ordered Cd$_{0.4}$Hg$_{0.6}$S$_{0.6}$Se$_{0.4}$ (R-3m)
functional: DFT-HSE06
calculated energy band gap: 0.00 eV

CrSi (P2$_1$3), biaxially strained by -1.5% in the (110) plane
functional: PBEsol+DMFT
calculated energy band gap: 0.00 eV
experiment: unstrained CrSi (P213): band gap 0 eV (metallic, no gap)

Mn$_3$Sn$_2$ (Pnma), (001) plane strained biaxially by -2.25%, remaining dimensions unchanged
functional: DFT-PBEsol
calculated energy band gap: 0.00 eV

PbHg3SeTe3 (Pmm2)
functional: DFT-HSE06
calculated energy band gap: 1.01 eV

Fe$_2$Ge$_2$Yb (I4/mmm), ferromagnetic configuration
functional: DFT (LDA)
calculated energy band gap: 0.00 eV
experiment: Fe2Ge2Yb (I4/mmm): band gap 0 eV (a metal, no gap)

AuLu$_2$O$_6$Sc (P-1)
functional: DFT-HSE06
calculated energy band gap: 3.47 eV

C$_{29}$H$_{23}$OP (Cc), P = 0.5 GPa
functional: HSE06+D3(BJ)
calculated energy band gap: 4.44 eV

Ti2Co4Al3 (P-3m1)
functional: HSEsol
calculated energy band gap: 0.00 eV

Ca$_3$Nb$_2$O$_9$Sr (P-3m1)
functional: DFT-PBEsol
calculated energy band gap: 3.04 eV

N$_3$Nb$_2$V (Cm)
functional: TPSS
calculated energy band gap: 0.00 eV

NaLiAgF6 (P-31c)
functional: OFR2
calculated energy band gap: 0.00 eV

antifluorite K2ReCl6 (Fm-3m), +3% uniaxial strain along [001]
functional: evGW@r2SCAN
remark: not the ground state
calculated energy band gap: 4.74 eV

Ni$_2$Ru$_3$ (R-3m)
functional: DFT (LDA)
calculated energy band gap: 0.00 eV

CdNiO2 (Pmmm), on the lattice of MgNiO2
functional: PBEsol+DMFT
calculated energy band gap: 2.79 eV

SrAsH (R3m), -1.5% biaxial strain in the (0001) plane
functional: B1WC
calculated energy band gap: 1.32 eV

AuSnBi (C2)
functional: HSE03
calculated energy band gap: 0.00 eV

Na2TeF6 (P-31c)
functional: DFT-HSE06
calculated energy band gap: 5.04 eV

CaIn$_2$S$_4$ (R3m)
functional: rev-vdW-DF2
calculated energy band gap: 0.79 eV
experiment: CaIn2S4 (Fd-3m): optical gap 2.03 eV (powder, direct, hydrothermal microspheres, UV-Vis DRS Tauc plot)

AgIn$_3$Pt (P2/m)
functional: WC
calculated energy band gap: 0.00 eV

In$_3$Ru (P4$_2$/mnm)
functional: DFT-HSE06
calculated energy band gap: 0.57 eV

IrPtNi3Al5 (P4mm), +2.4% biaxial strain in the (001) plane, other dimensions held
functional: DFT-PBEsol
calculated energy band gap: 0.00 eV

Ba$_2$O$_5$W (Pnma), strained +2.25% in shear between [001] and [100]
functional: DFT-HSE06
calculated energy band gap: 4.29 eV
experiment: unstrained Ba2O5W (Pnma): band gap 3.9 eV (powder, UV-vis diffuse reflectance)

C$_8$H$_{12}$S$_4$ (P-1)
functional: HSE06+D3
calculated energy band gap: 2.81 eV

alpha-CF4 (C2/c), at 1 GPa
functional: rVV10
calculated energy band gap: 9.20 eV

Al$_3$B$_5$PSb$_7$ (Pmm2)
functional: DFT-HSE06
remark: doubtful
calculated energy band gap: 0.36 eV

BiBr$_6$CsSr (P-31c)
functional: DFT-PBEsol
calculated energy band gap: 3.74 eV

stannite Ag2ZnSiSe4 (I-42m)
functional: CAM-B3LYP
calculated energy band gap: 3.99 eV

SmRhP (I41md), on the lattice of LaRhP
functional: DFT-HSE06
calculated energy band gap: 0.00 eV

Ca3Cu3As2Sb (P-62m)
functional: DFT-PBEsol
calculated energy band gap: 0.00 eV

monoclinic Cu$_2$S$_3$Si (Cc), P = 10 GPa
functional: DFT-HSE06
calculated energy band gap: 2.57 eV
experiment: Cu2S3Si (Cc) at ambient pressure: band gap 2.56 eV (powder)

MnSn (C2/m)
functional: DFT-HSE06
calculated energy band gap: 0.00 eV

HfLaO$_6$P (P312), in the unit cell of LaHfSbO$_6$
functional: HSE12s
calculated energy band gap: 4.58 eV